compound; space group; system; theory; remark; result; expt.
wurtzite MgSe; P63mc; -1.2% biaxial strain in the (10-10) plane; HSE06; -; calculated smallest direct gap 3.672 eV; unstrained MgSe (zincblende, F-43m): band gap 4.0 eV
cubic Ta₃Te; Pm-3n; -; HSE06; -; density of states within about 0.2 eV of the Fermi level 0.463 states/eV per atom; -
rhombohedral MgSbO₃; R-3; at the lattice parameters of MgBiO₃; r²SCAN; -; "mean distance to the nearest neighbour 2.095 Å; mean distance from the Sb site to its 6 nearest neighbours 2.207 Å"; -
cubic SrCl₂; -; -; PET-OMAD-S (machine-learned potential); -; bulk modulus 37 GPa; bulk modulus 37.04 GPa (fluorite, single crystal, 300 K, isothermal, resonance)
monoclinic Hf₂Nb₇; C2/m; -; PET-OMat-S (machine-learned potential); -; volume 19.1 Å³/atom; -
orthorhombic CaAuAs; Amm2; -; r2SCAN+SOC; -; density of states within about 0.4 eV of the Fermi level 0.219 states/eV per atom; -
orthorhombic Pd₂LiCd₅; Cmmm; -; r²SCAN; -; "density 9.096 g/cm³; mean distance to the nearest neighbour 2.890 Å; lattice constant a 5.996 Å; lattice constant b 7.883 Å; lattice constant c 6.040 Å; mean distance from the Li site to its 12 nearest neighbours 2.923 Å"; -
orthorhombic MnPdPt₂O₆; Cmmm; -; MACE-MPA-0 (machine-learned potential); not the ground state; bulk modulus 173 GPa; -
TaNbWMo; P4mm; -; PET-OMat-S (machine-learned potential); -; lowest optical phonon at the zone centre (negative if imaginary) 116.6 cm⁻¹; -
rhombohedral Zr₃BN; R-3; -; PBEsol; -; calculated band gap 0.00 eV; -
tetragonal ordered Hf₀.₅Zr₁.₅Ag; P4mm; -; PBEsol; -; lowest optical phonon at the zone centre (negative if imaginary) 70.43 cm⁻¹; -
BaCuAs2; Cmcm; -; HSE12; -; density of states within about 0.2 eV of the Fermi level 0.198 states/eV per atom; -
RbNaCdSe2; I-4m2; -; PBEsol; -; mean electron effective mass 0.16 m_e; -
HfSnO4; Cmmm; at 5 GPa; r²SCAN; -; "lattice constant a 6.709 Å; lattice constant b 6.762 Å; lattice constant c 3.183 Å; density 8.307 g/cm³; mean distance to the nearest neighbour 2.054 Å; shortest distance from O to its first shell of neighbours 2.045 Å"; -
orthorhombic Mg₂Cd₂SeTe₃; Fmm2; -; optPBE-vdW; -; "hole mass (harmonic mean over directions) 0.312 m_e; shear modulus (Hill average) 12.99 GPa; Young's modulus (Hill average) 34.89 GPa; Poisson's ratio (Hill average) 0.343; longitudinal speed of sound in a polycrystal 3.460 km/s"; -
rhombohedral ordered MgS₀.₅Se₀.₅; R-3m; -; HSE06+BSE; -; refractive index at 589 nm with excitons 2.646; -
tetragonal CaHfSb; P4/nmm; -; PBEsol; -; formation energy -0.72 eV/atom; -
orthorhombic CdPb₂S₃; Immm; -; HSE06; -; volume 24.5 Å³/atom; -
orthorhombic Y₂ScGaN₄; Pmmm; -; MACE-MPA-0+D3(BJ) (machine-learned potential); -; "shear modulus (Hill average) 98.59 GPa; Young's modulus (Hill average) 249.6 GPa; Poisson's ratio (Hill average) 0.266; longitudinal speed of sound in a polycrystal 7.363 km/s; transverse speed of sound in a polycrystal 4.160 km/s; elastic Debye temperature 590.4 K"; -
monoclinic MgCdTeS; Pm; strained +1.8% in shear between [001] and [010]; evGW0@r2SCAN; -; calculated smallest direct gap 2.359 eV; -
CaTiO3; R-3; -; G0W0+BSE; -; "binding energy of the lowest direct exciton 0.952 eV; energy of the lowest bright exciton 4.878 eV; refractive index at 589 nm with excitons 2.146"; CaTiO3 (perovskite, orthorhombic, Pnma): refractive index 2.4 (at 589 nm, mean index)
β-HfMo₂O₈; -; uniaxial strain ε = +3% along [100]; HISS; -; "calculated smallest direct gap 5.355 eV; energy relative to the unstrained cell 3.935 meV/atom; uniaxial stress, positive in tension 3.281 GPa"; -
trigonal Cd₃Zn₃S₂Se₄; P3m1; uniaxial strain ε = +1.6% along [1-100]; PBEsol; -; "energy relative to the unstrained cell 1.079 meV/atom; uniaxial stress, positive in tension 0.908 GPa"; -
monoclinic SrPb₂O₂I₂; C2/m; biaxial ε∥ = +3%, (001) plane; optB88-vdW; -; lowest optical phonon at the zone centre (negative if imaginary) 30.26 cm⁻¹; -
tetragonal TiIr; -; -; r²SCAN; -; "resistivity times mean free path, ρλ (in the basal plane) 7.804 10⁻¹⁶ Ω m²; resistivity times mean free path, ρλ (along c) 5.289 10⁻¹⁶ Ω m²"; -
orthorhombic SbNbO₄; Cmc2₁; biaxial ε∥ = +0.8%, (001) plane; PET-MAD-S 1.6+D3(BJ) (machine-learned potential); -; lowest optical phonon at the zone centre (negative if imaginary) 46.81 cm⁻¹; -
TiNiGa; P-62m; -; MACE-MPA-0 (machine-learned potential); -; volume 13.9 Å³/atom; volume 14.08 Å³/atom (diffraction)
Tl2ZnF4; I4/mmm; -; r²SCAN; -; formation energy -2.23 eV/atom; -
trigonal TeP₂O₆F₂; P-3; (0001) plane strained biaxially by +1%, remaining dimensions unchanged; r2SCAN+D3(BJ); -; "energy relative to the unstrained cell 0.552 meV/atom; mean in-plane stress, positive in tension 0.623 GPa"; -
rhombohedral GeSb₂Te₄; R3m; uniaxial strain ε = +1% along [11-20]; optB88-vdW; -; calculated band gap 0.28 eV; -
Ba3SrNb2O9; P-3m1; -4.5% biaxial strain in the (10-10) plane; HSE06; -; calculated band gap 4.36 eV; -
EuGe2-type BaSi₂; -; -; PBEsol; -; elastic Debye temperature 342.4 K; BaSi2 (Pnma): Debye temperature 260 K